Q: What does GGA-PBEsol give for coesite (SiO2) (C2/c) (+1.5% biaxial strain in the (001) plane)?
A: The energy relative to the unstrained cell is 2.781 meV/atom and the mean in-plane stress, positive in tension is 2.880 GPa.

Task: estimate the GGA-PBE result for orthorhombic AlGa₂Sb₃ (No. 44).
Answer: shear modulus (Hill average) 29.06 GPa and Young's modulus (Hill average) 72.09 GPa

Q: What does GGA-PBE give for a two-dimensional crystal of Bi₃SbTe₆ (-2.4% uniaxial strain along a shortest lattice vector)?
A: The lattice constant a is 4.283 Å, the lattice constant b is 7.661 Å, the mean distance to the nearest neighbour is 3.071 Å, the height between the outermost atoms is 7.616 Å, the shortest distance from Te to its first shell of neighbours is 2.977 Å and the longest distance from Te to its first shell of neighbours is 3.298 Å.

Q: What does GGA-PBEsol give for 33R-silicon carbide (No. 160) (+0.8% uniaxial strain along [0001])?
A: The hole mass (harmonic mean over directions) is 0.716 m_e, the energy relative to the unstrained cell is 1.083 meV/atom and the uniaxial stress, positive in tension is 4.211 GPa.
As measured, unstrained SiC (4H, P63mc) has a hole mass of 1 m_e (300 K).

Q: What does GGA-PBEsol give for In3Al3P2As4 (Cm) (+0.8% biaxial strain in the (010) plane)?
A: The theoretical smallest direct gap is 0.741 eV.

Q: What does PET-OMAD-S (machine-learned potential) give for tetragonal Cd₇S₅Se₂ (No. 119) (+3.38% shear strain between [001] and [110])?
A: The energy relative to the unstrained cell is 2.127 meV/atom and the shear stress is 0.791 GPa.

Q: What does GGA-PBEsol give for monoclinic ordered W₀.₅Mo₀.₅Si₂ (No. 3) (+1.5% uniaxial strain along [100])?
A: The longest distance from Si to its first shell of neighbours is 2.701 Å and the mean transverse strain is -0.280 %.

Q: What does MACE-MPA-0 (machine-learned potential) give for CdMgCl4 (I-4) (remark: doubtful: it relaxed to a cell whose proportions differ from the given one's by over 8%; without LO-TO splitting)?
A: The top optical phonon is 312 cm-1.

Q: What does optB88-vdW give for Ta4MoS8 (P-3m1)?
A: The density of states within about 0.4 eV of the Fermi level is 0.507 states/eV per atom.

Q: What does r2SCAN+D3(BJ) give for orthorhombic Al₈EuSr (No. 65) (remark: doubtful)?
A: The density of states within about 0.2 eV of the Fermi level is 0.290 states/eV per atom and the spin polarisation near the Fermi level is 19.17 %.

Q: What does HSE06@PBE give for wurtzite MgTe (P63mc)?
A: The theoretical smallest direct gap is 3.134 eV.
Experimentally, it has a band gap of 3.49 eV (β, wurtzite, direct).

Task: estimate the GGA-PBE result for PbHgS2 (I4/mcm).
Answer: energy of formation -0.18 eV/atom

Task: estimate the LDA result for Ga3AlN3As (P3m1).
Answer: volume 13.4 Å³/atom

Task: estimate the EAM (force field) result for Cu3Al5 (Pm) (+1% uniaxial strain along [100]).
Answer: energy relative to the unstrained cell 0.434 meV/atom and uniaxial stress, positive in tension 0.950 GPa

Q: What does LDA give for AlInGa2O6 (R3)?
A: The mean electron mass is 0.25 m_e.

Task: estimate the GGA-PBEsol result for tetragonal OsZnSrO₄ (No. 107) (at 6 GPa).
Answer: change in volume -3.678 %

Task: estimate the GGA-PBE result for tetragonal ordered In₀.₅Al₀.₅P (No. 115).
Answer: lowest optical phonon at the zone centre (negative if imaginary) 101.5 cm⁻¹

Task: estimate the GGA-PBEsol result for trigonal TiO₂ (titanium dioxide) (No. 154) (+1.6% biaxial strain in the (0001) plane, other dimensions held).
Answer: lowest optical phonon at the zone centre (negative if imaginary) 73.80 cm⁻¹

Q: What does GGA-PBE give for FeSi (P213) (on the lattice of RuSi)?
A: The mean distance to the nearest neighbour is 2.350 Å and the mean distance from the Fe site to its 13 nearest neighbours is 2.710 Å.

Q: What does LDA give for cubic Mg₂SiO₄ (magnesium orthosilicate) (No. 227) (-0.8% uniaxial strain along [110])?
A: The volume is 9.2 Å³/atom.
Measurements on unstrained Mg2SiO4 (Fd-3m) find a volume of 9.36 Å³/atom (diffraction).

Q: What does GGA-PBEsol give for tetragonal MoGeSi (No. 107) (-0.75% uniaxial strain along [001])?
A: The volume is 14.0 Å³/atom.

Task: estimate the LDA result for hexagonal SnAu₃ (No. 187) (at 7.5 GPa).
Answer: change in volume -4.835 %

Task: estimate the PBE+D3(BJ) result for monoclinic ReMoTe₄ (No. 8).
Answer: energy of formation -0.05 eV/atom

Q: What does revTPSS give for Sc3GaO6 (R3) (+1.5% biaxial strain in the (11-20) plane) (remark: doubtful)?
A: The hole mass (harmonic mean over directions) is 1.326 m_e.

Q: What does GGA-PBE give for monoclinic ordered Al₀.₂₅Ga₀.₇₅P₀.₅Sb₀.₅ (No. 8)?
A: The density of states within about 0.2 eV of the Fermi level is 0.317 states/eV per atom.

Q: What does LDA give for rhombohedral MoAsF (No. 160)?
A: The theoretical smallest direct gap is 1.379 eV.

Q: What does HSEsol give for a sheet of IrBr3?
A: The theoretical band gap is 3.19 eV.

Q: What does GGA-PBEsol give for Na4GeO3 (Cc) (on the lattice of Na4SnO3)?
A: The theoretical band gap is 1.81 eV.

Task: estimate the GGA-PBEsol result for rhombohedral ordered Ge₁.₅Si₁.₅N₄ (No. 166).
Answer: elastic constant C13 85.33 GPa, elastic constant C33 638.6 GPa, elastic constant C44 180.6 GPa, Poisson's ratio (Hill average) 0.194, Vickers hardness (empirical estimate) 31.01 GPa and longitudinal speed of sound in a polycrystal 10.00 km/s

Task: estimate the GGA-PBEsol result for trigonal Hf₂As₂S (No. 164).
Answer: volume 21.1 Å³/atom

Q: What does PBEsol+D3 give for In2S3 (R-3c)?
A: The theoretical smallest direct gap is 0.836 eV.
In experiments on In2S3 (β, I41/amd), the smallest direct gap is 2.03 eV (300 K, optical).

Task: estimate the LDA result for B1 hafnium nitride (remark: doubtful: it includes the strain energy of another functional's geometry).
Answer: energy relative to the P63/mmc structure -29.02 meV/atom